DFT results

| Formula | Space group | Case | Method | Remark | Result | experiment |
|---|---|---|---|---|---|---|
| Fe₁₂Pt₂SiGe | I4/mmm, #139 | - | DFT-LDA | - | density of electronic states g(E) within roughly 0.4 eV on either side of the Fermi level 1.081 states/eV per atom; DOS spin polarization near EF -13.86 %; maximum site-projected spin moment 2.439 Bohr magnetons | - |
| Mg₃Cd₃Te₅S | P31m, #157 | - | DFT (PBE) | - | E_f -0.72 eV atom⁻¹ | - |
| Cs₂Mg₂BrCl₂I₃ | Pm, #6 | - | DFT (PBEsol) | - | harmonic mean of the directional hole effective masses 0.768 m0; E_mix (ref. Cs₂Mg₂Br₃I₃ and Cs₂Mg₂Cl₃I₃, both Pm) -2.169 meV atom⁻¹ | - |
| chalcopyrite lithium gallium selenide | - | (1 1 0)-oriented surface, slab thickness = 6.2 Å | DFT (r2SCAN) | - | conduction band minimum below the vacuum level 3.33 eV | - |
| RhCo | R-3m | - | DFT (PBEsol) | - | density of electronic states g(E) within roughly 0.2 eV on either side of the Fermi level 1.516 states/eV per atom; average band velocity magnitude at EF 3.566 10⁵ m/s; DOS spin polarization near EF -16.05 %; maximum site-projected spin moment 1.733 Bohr magnetons | - |
| C (carbon) | R3̄m, #166 | substitutional gallium (GaC), +0.5% (111) epitaxial strain, dopant fraction 1/32 | mBJ | - | calculated maximum bandgap in the neighbourhood of the Fermi energy 3.726 eV; calculated HOMO-LUMO gap 0.000 eV | undoped C (diamond, Fd-3m): band gap = 5.4 eV (300 K) |
| Ga₂TeSe | P6₃mc, #186 | - | DFT-LDA | - | calculated minimum direct energy gap 0.306 eV | GaTe0.5Se0.5 (alloy, monoclinic, C2/m): band gap = 1.8 eV (nanostructure, photoluminescence) |
| W₃SeS₅ | - | 2D slab | HSEsol | doubtful: it includes the strain energy of another functional's geometry | enthalpy of mixing from the two-dimensional end members WSe₂ and WS₂ of the same structure type 0.108 meV atom⁻¹ | - |
| spinel zinc manganite | - | neutral lithium at an interstitial site (Liᵢ), 28 atoms per supercell | DFT (PBEsol) | not the ground state | largest displacement magnitude among host-lattice atoms 0.362 angstrom | - |
| HfTiSi4 | P-1 | neutral O interstitial, 36-atom cell, from the pure elements | DFT (PBE) | doubtful: it includes the strain energy of another functional's geometry | formation energy E_f -0.62 eV | - |
| ecandrewsite (zinc metatitanate) | - | (0001)-oriented surface, slab thickness = 4.6 Å | DFT-LDA | - | conduction band minimum below the vacuum level 3.32 eV | - |
| CdTe (cadmium telluride) | I4̄m2, #119 | neutral tellurium vacancy (VTe), (001)-oriented, in-plane biaxial strain of +0.75%, supercell size 32 atoms | DFT (PBEsol) | - | calculated maximum bandgap in the neighbourhood of the Fermi energy 1.091 eV; calculated HOMO-LUMO gap 1.091 eV | undoped CdTe (zincblende, F-43m): band gap = 1.43 eV (298 K) |
| GeSiO₄ | P2₁2₁2, #18 | - | DFT (r2SCAN) | - | calculated minimum direct energy gap 3.586 eV | - |
| NbNiAl₂ | I4̄m2, #119 | tantalum replacing niobium (TaNb), 20% Ta-doped | DFT (PBEsol) | - | unit-cell parameter a 3.773 angstrom; c-axis length 8.099 angstrom; average nearest-neighbor distance at the 12-coordinate dopant site 2.720 angstrom; per-atom volume change ΔV/V0 0.010 % | - |
| Mg₂Zn₂S₃Se | P3m1, #156 | (112̄0)-oriented surface, slab thickness = 9.9 Å | DFT (r2SCAN) | - | E_surf 0.54 J m⁻² | - |
| Ta₂TiC₃ | Immm, #71 | (0 0 1)-oriented surface, slab thickness = 9.4 Å | MACE-MPA-0 (machine-learned potential) | - | E_surf 3.19 J m⁻² | - |